DFT results

matlockite-type BaClF (P4/nmm, No. 129) by SCAN → P-wave velocity 4.17 km s⁻¹, shear-wave speed 2.20 km s⁻¹, Debye temperature 257 K
rock-salt RbCl (Fm3̄m, No. 225) by HSEsol → bulk modulus B 17 GPa; vs experimental value: bulk modulus = 18.7 GPa (4.2 K)
theta-CuAl₂ (I4/mcm, No. 140) by optB88-vdW → bulk modulus B 94 GPa; vs experimental value: bulk modulus = 113.4 GPa (4.2 K, ultrasonic pulse-echo)
orthorhombic CoP by BLYP → lattice parameter a 5.176 angstrom, unit cell dimension b 3.344 angstrom, cell length c 5.673 angstrom; vs experimental value: a = 5.076, b = 3.281, c = 5.599 Å (diffraction, on the paper's own axes)
CsLu₇Se₁₁ (cesium lutetium selenide) (Cmce, No. 64) by AM05 → V/N 28 Å³/atom; vs experimental value: volume = 28.19 Å³/atom (293 K, diffraction)
beta-CdTeO3 (Pnma) by MS2 → calculated Eg 2.8 eV; vs experimental value: CdTeO3 (phase not stated): band gap = 3.9 eV (direct)
rock-salt YS by LAK → lattice parameter a 5.588 angstrom; vs experimental value: a = 5.493 Å (NaCl type, 298 K)
orthorhombic Al₂W₃O₁₂ by PBE+U (remark: the highest of several in any direction) → ωLO(Γ) 1018 cm-1
hexagonal LaBr₃ by r2SCANh → V/N 32 Å³/atom; vs experimental value: volume = 30.98 Å³/atom (diffraction)
Hg₂SO₄ (P2/c, No. 13) by MACE-MPA-0 (a learned potential that was trained on PBE), at its own relaxed structure and not DFT's → V/N 18 Å³/atom; vs experimental value: volume = 16.59 Å³/atom (295 K, diffraction)
TiS₃ (titanium sulfide) (P2₁/m, No. 11) by r2SCAN-L → lattice parameter a 5.039 angstrom, unit cell dimension b 3.413 angstrom, cell length c 9.012 angstrom, beta 97.53 deg; vs experimental value: a = 4.973, b = 3.405, c = 8.815 Å (powder XRD at room temperature, on the paper's own axes)
orthorhombic Mo₂C by r2SCAN+rVV10 → lattice parameter a 4.713 angstrom, unit cell dimension b 6.042 angstrom, cell length c 5.201 angstrom; vs experimental value: a = 4.737, b = 6.032, c = 5.202 Å (powder XRD, on the paper's own axes)
Zr-Au compound ZrAu₂ (I4/mmm, No. 139) by optB88-vdW → net spin moment 0.0 μ_B/atom
L12 Mn₃Ir (Pm3̄m, No. 221) by optB86b-vdW → E_form -0.2 eV atom⁻¹
ferroelectric Sn₂P₂S₆ by LAK (remark: it relaxed far from the starting structure) → V/N 26 Å³/atom; vs experimental value: volume = 22.86 Å³/atom (diffraction)
FeSi₂ (iron silicide) (Cmce, No. 64) by BEEF-vdW → E_form -0.4 eV atom⁻¹; vs experimental value: formation enthalpy = -19.4 kcal/mol (β-lebeauite, 298 K)
wakefieldite (YVO₄) by rev-vdW-DF2 → E_form -3.2 eV atom⁻¹
GaAs (gallium arsenide) by GGA-PBEsol → clamped-ion dielectric permittivity ε(∞) 14.3; vs experimental value: electronic permittivity = 10.75 (zincblende)
CrC₆O₆ (Pnma, No. 62) by PBE0 → lattice parameter a 12.603 angstrom, unit cell dimension b 11.683 angstrom, cell length c 6.733 angstrom; vs experimental value: a = 11.769, b = 11.092, c = 6.332 Å (diffraction, on the paper's own axes)
Ni-Sn compound Ni₃Sn₄ (C2/m, No. 12) by r2SCANh → lattice parameter a 12.138 angstrom, unit cell dimension b 4.012 angstrom, cell length c 5.213 angstrom, beta 105.15 deg; vs experimental value: a = 12.214, b = 4.06, c = 5.219 Å (diffraction, on the paper's own axes)
Ba₃Ta₂Se₉ (barium tantalum selenide) (P2₁/c, No. 14) by B3LYP (remark: it relaxed far from the starting structure) → V/N 34 Å³/atom; vs experimental value: volume = 28.37 Å³/atom (273 K, diffraction)
CuSiO₃·H₂O dioptase by r2SCAN+D3 → lattice parameter a 14.529 angstrom, cell length c 7.729 angstrom; vs experimental value: a = 14.61, c = 7.8 Å (dioptase (phenacite type))
pyrite-type OsTe₂ by AM05 → V/N 22 Å³/atom; vs experimental value: volume = 21.81 Å³/atom (diffraction)
LiCrGe₂O₆ (P2₁/c, No. 14) by rVV10 → Cr spin moment 2.29 μB; vs experimental value: ordered moment = 2.33 μB (for Cr)
CaF2 (Fm-3m) by PET-MAD, harmonic, on a structure that the potential relaxed and DFT didn't (remark: without LO-TO splitting) → maximum zone-center phonon frequency (no LO-TO splitting) 317 cm-1; vs experimental value: highest zone-centre phonon = 320 cm⁻¹ (fluorite, Raman spectroscopy)
AgBiP₂S₆ (P1̄, No. 2) by HSE06 (remark: it relaxed far from the starting structure) → E_form -0.3 eV atom⁻¹
TiB (titanium boride) (Pnma, No. 62) by vdW-DF-cx → E_form -0.9 eV atom⁻¹; vs experimental value: formation enthalpy = -160 kJ/mol (298 K)
cubic SrCl₂ by GGA-PBE (remark: of the electrons alone, at long wavelengths) → RI 1.70, birefringence Δn 0.000; vs experimental value: refractive index = 1.65 (at 589 nm)
ThOSe (P4/nmm, No. 129), r²SCAN-relaxed geometry by HSE06 → calculated Eg 1.6 eV; vs experimental value: band gap = 1.65 eV (single crystal, single-crystal optical absorption)
In₄Se₃ (indium selenide) (Pnnm, No. 58) by HSE06 → calculated minimum direct energy gap 0.82 eV; vs experimental value: band gap = 0.65 eV (approximate)
anti-CdI2-type Ta₂C by MACE-MPA-0 (a learned potential that was trained on PBE), at its own relaxed structure and not DFT's → E_form -0.6 eV atom⁻¹; vs experimental value: formation enthalpy = -203 kJ/mol (298 K)
Li₂In₂GeS₆ (Cc, No. 9) by HSEsol → E_form -0.9 eV atom⁻¹